rock-salt EuO; DFT-LDA; mean Fermi velocity 1.719 10⁵ m/s; largest spin moment on one atom 7.101 μB [experiment: ordered moment = 6.9 μB (rock salt, for Eu)]
TiS2 (P-3m1, trigonal); DFT-LDA; mean Fermi velocity 3.549 10⁵ m/s
LuMg (P-6m2, hexagonal); GGA-PBE; mean Fermi velocity 3.450 10⁵ m/s
CuAu3 (Pm-3m, cubic); DFT-LDA; mean Fermi velocity 8.248 10⁵ m/s
ZrCl (R-3m, rhombohedral); optB88-vdW; mean Fermi velocity 2.251 10⁵ m/s
LaCeMg2 (Fm-3m, cubic); GGA-PBEsol; mean Fermi velocity 0.893 10⁵ m/s; largest spin moment on one atom 0.706 μB
hcp Re; GGA-PBE (remark: doubtful); mean Fermi velocity 5.069 10⁵ m/s
GaAuTe2 (P3m1, trigonal); PBE+D3(BJ) (remark: doubtful); mean Fermi velocity 3.607 10⁵ m/s
PtTe2 (P-3m1, trigonal); PBE+D3(BJ)-ATM (remark: doubtful); mean Fermi velocity 5.344 10⁵ m/s
ordered Hf0.5Zr0.5N (P-6m2, hexagonal); DFT-LDA (remark: doubtful); mean Fermi velocity 4.878 10⁵ m/s
Se (Pbam, orthorhombic); DFT-LDA (remark: doubtful); mean Fermi velocity 10.94 10⁵ m/s
EuMg (Pm-3m, cubic); GGA-PBE; mean Fermi velocity 2.314 10⁵ m/s; largest spin moment on one atom 6.607 μB
CdSe (Fm-3m); GGA-PBEsol; mean Fermi velocity 4.235 10⁵ m/s
TiS (P-6m2, hexagonal); GGA-PBE; mean Fermi velocity 2.517 10⁵ m/s
B2 AlCo (Pm-3m, cubic); WC (remark: doubtful); mean Fermi velocity 3.053 10⁵ m/s
CuCoV (I4mm, tetragonal); DFT-LDA; mean Fermi velocity 1.444 10⁵ m/s; largest spin moment on one atom 0.000 μB
CuSnO2 (P4mm); GGA-PBEsol; mean Fermi velocity 3.088 10⁵ m/s
NiCu3 (Pm-3m, cubic); GGA-PBEsol (remark: doubtful); mean Fermi velocity 4.913 10⁵ m/s
InAgYNa (P4mm, tetragonal); GGA-PBE (remark: doubtful); mean Fermi velocity 3.494 10⁵ m/s
AuCu3-type In3Sc (Pm-3m, cubic); WC (remark: doubtful); mean Fermi velocity 6.010 10⁵ m/s
CoRh (P-6m2, hexagonal); GGA-PBEsol; mean Fermi velocity 3.639 10⁵ m/s; spin polarisation near the Fermi level -15.72 %; largest spin moment on one atom 1.973 μB
cubic GaMn3 (Fm-3m, cubic); r²SCAN (remark: not the ground state); mean Fermi velocity 2.428 10⁵ m/s; spin polarisation near the Fermi level 64.58 %; largest spin moment on one atom 2.891 μB [experiment: GaMn3 (I4/mmm): ordered moment = 3 μB (powder, for Mn, neutron diffraction)]
CuPt (P-6m2, hexagonal); optB88-vdW; mean Fermi velocity 7.431 10⁵ m/s
TaMoCN (P3m1); GGA-PBEsol (remark: doubtful); mean Fermi velocity 3.661 10⁵ m/s
hcp Cd (P63/mmc); GGA-PBEsol (remark: doubtful); mean Fermi velocity 12.21 10⁵ m/s
Th3Na (Pm-3m, cubic); DFT-LDA (remark: doubtful); mean Fermi velocity 3.373 10⁵ m/s
Ru2GeSi (P4/mmm); GGA-PBEsol (remark: doubtful); mean Fermi velocity 7.752 10⁵ m/s
ordered Zr0.5Ti0.5N (P-6m2, hexagonal); DFT-LDA (remark: doubtful); mean Fermi velocity 4.263 10⁵ m/s
ZnCo (P63/mmc, hexagonal); GGA-PBE (remark: doubtful); mean Fermi velocity 2.533 10⁵ m/s
FeCo2Si (Fm-3m, cubic); GGA-PBEsol; mean Fermi velocity 2.670 10⁵ m/s; largest spin moment on one atom 2.667 μB [experiment: ordered moment = 2.6 μB (L2_1 full Heusler, for Fe, 300 K, XMCD at L2)]
ZrN (P63/mmc, hexagonal); GGA-PBE (remark: doubtful); mean Fermi velocity 4.704 10⁵ m/s
CoCuAl (I4mm); r²SCAN; mean Fermi velocity 4.367 10⁵ m/s